r2SCAN predicts that monoclinic MnRuPt$_2$Ni$_2$ (No. 10) has a magnetic moment per atom of 0.00 μB per atom. WC predicts that trigonal TlCuBrI (No. 156) has a volume per atom of 34.8 Å3/atom. HSE06 predicts that SnHg2Zn3S6 (C2) (remark: doubtful: it includes the strain energy of another functional's geometry) has a formation energy from the elements of -0.34 eV atom⁻¹. LDA predicts that Rb2VCl2Br4 (I4/mmm) (spins up-up-down) has a density of electronic states g(E) within roughly 0.4 eV on either side of the Fermi level of 0.458 states/eV per atom, a spin polarization near E$_F$ of 31.03 %, a maximum local spin moment of 0.904 μB and a ΔE vs. the state converged from a ferromagnetic initial guess of 13.71 meV per V atom. r2SCAN predicts that orthorhombic Ti$_6$MnCo (No. 47) has a volume per atom of 15.0 Å3/atom. r²SCAN+SOC predicts that WRuCu (I4mm) (on the lattice of NbRuCu) has a magnetic moment per atom of 0.24 μB per atom. PET-OMAD-S (machine-learned potential) predicts that cubic Mo$_3$Rh (No. 223) has a shear modulus (VRH average) of 90.02 GPa, a VRH Young's modulus of 242.3 GPa, an elastic constant C$_{11}$ of 450.6 GPa, an elastic constant C$_{12}$ of 167.3 GPa, an elastic constant C$_{44}$ of 65.90 GPa and a polycrystalline Poisson's ratio ν (Hill average) of 0.346. PBEsol predicts that LiSc4Ir2 (R-3m) has a compression modulus of 107 GPa. r2SCAN predicts that orthorhombic MgSn$_4$N$_5$ (No. 71) has a Θ$_D$ (elastic) of 426.2 K. r2SCAN predicts that Mn3CoPtNi7 (Pmm2) has a magnetic moment per atom of 1.48 μB per atom. HSE06+D3(BJ) gives triclinic C$_{18}$H$_{10}$Cl$_2$O$_2$S$_2$ (No. 2) (at 4.5 GPa) (remark: doubtful) a harmonic mean of the directional hole effective masses of 2.639 mₑ. LDA predicts that orthorhombic scandium niobate (ScNbO$_4$) (No. 65) (-1.6% uniaxial strain along [100]) has a harmonic mean of the directional hole effective masses of 1.912 mₑ, a total energy per atom referenced to zero strain of 4.390 meV atom⁻¹ and a σ (uniaxial, tension positive) of -7.517 GPa. r2SCAN predicts that HfPdNi2Si4 (Pm) (+2.4% uniaxial strain along [001]) has a volume per atom of 13.9 Å3/atom. HSE06 gives B1 yttrium mononitride (+1.12% shear strain between [001] and [110]) a theoretical lowest direct band-gap energy E$_{dir}$ of 1.512 eV, a total energy per atom referenced to zero strain of 0.775 meV atom⁻¹ and a shear stress σ$_s$ of 1.525 GPa. Experiment gives unstrained YN (Fm-3m) a smallest direct gap of 1.45 eV (powder, optical absorption edge). r2SCAN gives CuAlGaTe4 (P222) a volume per atom of 29.7 Å3/atom. HSEsol predicts that tetragonal ScPt$_6$Zn (No. 123) has a compression modulus of 248 GPa.